DFT results

* NaTaO3 (Pnma), at 3 GPa: r2SCAN volume 12.3 Å³/atom [expt.: NaTaO3 (Pnma) at ambient pressure: volume 11.74 Å³/atom (diffraction)]
* Ti3FeS6 (R-3, No. 148): GFN1-xTB (tight binding) (remark: doubtful: it relaxed to a cell whose proportions differ from the given one's by over 8%) volume 16.0 Å³/atom
* SnSiFe6Ge4 (P6/mmm, No. 191): PBEsol volume 14.2 Å³/atom
* ScCoGa5 (P4/mmm, No. 123): PBEsol volume 15.5 Å³/atom
* MgCdZn4S6 (Cm, No. 8): MACE-MPA-0 (machine-learned potential) volume 21.6 Å³/atom
* BaSrCr4O8 (P-31m, No. 162): r2SCAN volume 14.9 Å³/atom
* SO2 (Fm-3m): r2SCAN+D3(BJ) volume 9.6 Å³/atom [expt.: SO2 (Aea2): volume 18.45 Å³/atom (143 K, diffraction)]
* Cd3Hg3SSe5 (P3m1, No. 156): M06-SX volume 28.5 Å³/atom
* KLuO2 (P6_3/mmc, No. 194): OFR2 volume 15.0 Å³/atom
* Sc3Se2S2 (C2/m, No. 12), uniaxially strained by -2% along [010]: PBEsol volume 21.3 Å³/atom
* Cu2HgSnSeTe3 (Cm, No. 8): SevenNet-0 (machine-learned potential) volume 29.8 Å³/atom
* Ba6MgCu (I4/mmm): PET-OMat-S (machine-learned potential) volume 49.9 Å³/atom
* C14H14N4O4 (P-1, No. 2), under 1 GPa pressure: HSE06+D3(BJ) (remark: doubtful: the cell isn't fully relaxed) volume 8.8 Å³/atom [expt.: C14H14N4O4 (P-1) at ambient pressure: volume 9.93 Å³/atom (298 K, diffraction)]
* TiSnPt2S8 (C2/m, No. 12): GFN1-xTB (tight binding) volume 19.0 Å³/atom
* NbP2 (C2/m, No. 12), biaxially strained by +1% in the (001) plane: N12 volume 15.2 Å³/atom
* Al2P2SnO8 (P-3, No. 147): r2SCAN+rVV10 volume 16.6 Å³/atom